GePb2Te3 [P-3m1, No. 164], at a pressure of 6 GPa
functional: HSE
calculated VBM–CBM gap: 0.64 eV

AsO2 [Im-3m, No. 229]
functional: rev-vdW-DF2
calculated VBM–CBM gap: 0.00 eV

ordered Cs0.5Rb0.5NaZrO3 [Amm2, No. 38]
functional: HSE
calculated VBM–CBM gap: 5.32 eV

NbAl [P21/m, No. 11]
functional: HSE
calculated VBM–CBM gap: 0.00 eV

B2CSe [I-42d, No. 122]
functional: sX-LDA
calculated VBM–CBM gap: 1.28 eV

CaCdAl8O14 [C2, No. 5]
functional: vdW-DF3-opt2
calculated VBM–CBM gap: 3.29 eV

SrSnO3 [R-3]
functional: GGA-PBEsol
calculated VBM–CBM gap: 2.81 eV
experiment: SrSnO3 (Pnma): band gap = 4.1 eV

ScInGaN3 [P3m1, No. 156], under uniaxial strain of +0.75% in the [0001] direction
functional: LDA (VWN)
calculated VBM–CBM gap: 1.40 eV

AlB2N3 [Imm2, No. 44], at a pressure of 8 GPa
functional: MN15
calculated VBM–CBM gap: 6.09 eV

Pb3Sn3SeS5 [Cm, No. 8]
functional: rVV10
calculated VBM–CBM gap: 0.66 eV

GeSi6C7 [R3m, No. 160]
functional: GGA-PBEsol
calculated VBM–CBM gap: 1.59 eV

InS [Pnnm, No. 58], biaxially strained by -1.5% in the (010) plane
functional: r²SCAN
calculated VBM–CBM gap: 1.61 eV
experiment: unstrained InS (β, orthorhombic, Pnnm): band gap = 2.07 eV (indirect)

SnGe [P3m1], +1.5% biaxial strain in the (11-20) plane
functional: AM05
calculated VBM–CBM gap: 0.00 eV

B8 AlP, at a pressure of 2 GPa
functional: mBEEF
calculated VBM–CBM gap: 0.00 eV
experiment: AlP (F-43m) at ambient pressure: band gap = 2.45 eV (300 K, indirect absorption edge)

Zr4AuIn [P2/m]
functional: HSE
calculated VBM–CBM gap: 0.00 eV

BaSr4N2O2 [C2/m, No. 12]
functional: PBEsol0
calculated VBM–CBM gap: 2.09 eV